Computed values

lanthanum cobalt oxide (LaCoO₃) in Pnma, (1 0 0) slab, 10.6 Å thin film; PBEsol (remark: doubtful); surface energy σ: 1.20 J/m2
intermetallic Ni₅Pd₃Au₆Al₂ in C2; SG4 (remark: doubtful: the average over energy may be far from the value at the Fermi level itself, and can even change the other way); average DOS within approximately ±0.4 eV of the Fermi level: 0.763 states/eV per atom
intermetallic MgScRhPd (1 1 0) surface in F4̄3m, 11.2 Å thin film; HSE06; theoretical energy gap: 0.00 eV
magnesium manganese fluoride (MgMn₂F₆) in R3̄, (0001) slab, 10.1 Å thin film; r2SCAN; surface energy σ: 0.15 J/m2
GaSn2Bi in I-42d; BEEF-vdW; average DOS within approximately ±0.4 eV of the Fermi level: 0.200 states/eV per atom
2H-TaS₂, hafnium substitutional on tantalum, dopant: Hf, 4.17%; SCAN+rVV10 (remark: doubtful: the cells may differ in a second way, such as a distortion that only some of them made, so their differences needn't come from the stated change); average DOS within approximately ±0.4 eV of the Fermi level: 0.555 states/eV per atom
scandium titanium tantalum nitride (Sc₃Ti₂TaN₆) in C2/m, neutral titanium-site vacancy, supercell of 36 atoms; r2SCAN; average DOS within approximately ±0.4 eV of the Fermi level: 0.249 states/eV per atom
intermetallic Ta₃Mo₂ in R3̄m, zirconium substitutional on tantalum (next to 7 Mo and 7 Ta), substituted fraction x = 1/21; r2SCAN; lattice parameter along the a axis: 4.538 Å; unit cell dimension c: 14.32 Å; average nearest-neighbor distance at the 14-coordinate dopant site: 3.020 Å; atomic volume change ΔΩ/Ω_0: 0.578 %
Sr₂SbBr in R3̄m; PBEsol; bulk modulus K: 25 GPa
lanthanum lead sulfide (La₅Pb₃S) in P6₃/mcm, gallium substitutional on lead, substituted fraction x = 1/12; PET-OMat-S (machine-learned potential); substitution energy: 0.60 eV
hexagonal BaTiO3 in P63/mmc; optB86b-vdW (remark: doubtful: it includes the strain energy of another functional's geometry); ΔH_f: -3.40 eV/atom [observed: BaTiO3 (α): formation enthalpy -3.424 eV/atom (298 K)]
Ge₆Si₃C in I4̄m2, boron substitutional on carbon, substituted fraction x = 1/5; LDA; average DOS within approximately ±0.4 eV of the Fermi level: 0.104 states/eV per atom
ordered PtS₀.₈Se₀.₆Te₀.₆ in P3m1, neutral selenium on the platinum site (site 1 of 5), 45-atom cell, μ_i = μ_i(pure element); HSE06+D3(BJ) (remark: doubtful: it includes the strain energy of another functional's geometry); defect formation energy: 2.09 eV
cobalt silicide (CoSi₄) in P3₁21, neutral silicon-site vacancy (site 3 of 3), supercell of 30 atoms; optPBE-vdW (remark: doubtful: the average over energy may be far from the value at the Fermi level itself, and can even change the other way); average DOS within approximately ±0.4 eV of the Fermi level: 0.294 states/eV per atom
CaSnO3 in R-3, Ga substituting for Sn, 12.5% Ga; rev-vdW-DF2; total magnetic moment per cell: 0.999 μB; maximum atom-resolved spin moment: 0.098 μB
NiAs-type IrSn (0 1 0) surface in P6₃/mmc, 10.3 Å thin film; r2SCAN; workfunction: 4.46 eV
L21 HfNi₂Ga; AM05 (remark: doubtful: it includes the strain energy of another functional's geometry); ΔH_f: -0.59 eV/atom
intermetallic Ir₄Al in I4/m; PBEsol; mean atomic volume: 14.0 Å³/atom
yttrium gold silicide (YAuSi) in P6₃mc, (112̄0) slab, 4.3 Å thin film; HISS+SOC; theoretical energy gap: 0.85 eV
Cs₂ZnP₂Se₆ in P1̄, gallium substitutional on zinc, substituted fraction x = 1/4; TM (remark: doubtful: the cells may be in different spin or electronic states, so their differences needn't come from the stated change); theoretical largest gap near E_F: 1.291 eV; theoretical HOMO-LUMO gap: 0.000 eV
titanium vanadium oxide (Ti₃VO₈) in Immm, (0 0 1) slab, 9.7 Å thin film; PBEsol; net spin moment: 0.08 μB per atom
intermetallic ScPdIn₂ in C2/m, lead substitutional on indium (12-fold site), substituted fraction x = 1/16; PBEsol; substitution energy: 0.27 eV
intermetallic SrMgAu₂Ga₂ in C2/m; r2SCAN; average DOS within approximately ±0.4 eV of the Fermi level: 0.330 states/eV per atom
intermetallic Ti₂ZnGa in P4/mmm, lithium substitutional on gallium, substituted fraction x = 1/8; r2SCAN; average DOS within approximately ±0.4 eV of the Fermi level: 0.833 states/eV per atom
Mg₂SiO₄ in Fd3̄m; r2SCAN; mean atomic volume: 9.3 Å³/atom [observed: volume 9.36 Å³/atom (diffraction)]
ZrTaCoNi3 in R3m; PBEsol+SOC (remark: doubtful: the average over energy may be far from the value at the Fermi level itself, and can even change the other way); average DOS within approximately ±0.4 eV of the Fermi level: 1.142 states/eV per atom
intermetallic NiAu, (001) slab, approximately 14 Å thick, with Cu on the outermost Au sites; optB86b-vdW; average DOS within approximately ±0.2 eV of the Fermi level: 0.955 states/eV per atom; spin polarisation near the Fermi level: -51.78 %; maximum atom-resolved spin moment: 0.408 μB
ordered Ga₀.₂Al₀.₈N (1 1 0) surface in I4/m, 4.6 Å thin film; PBEsol; electron affinity: 3.76 eV
intermetallic SrMg₂Pt (0 0 1) surface in Cmcm, 8.1 Å thin film; PBEsol; workfunction: 3.19 eV
intermetallic RbSnBi in P6₃mc, neutral rubidium-site vacancy, 24-atom cell, μ_i = μ_i(pure element); SevenNet-l3i5 (machine-learned potential); defect formation energy: 1.01 eV
intermetallic FeGa₃ in P4₂/mnm; HSE06; theoretical largest gap near E_F: 0.945 eV; theoretical HOMO-LUMO gap: 0.945 eV
Na₂AgSbCl₆ in R3, neutral sodium-site vacancy (site 1 of 2), supercell of 40 atoms; r2SCAN+D4; theoretical largest gap near E_F: 2.543 eV; theoretical HOMO-LUMO gap: 0.000 eV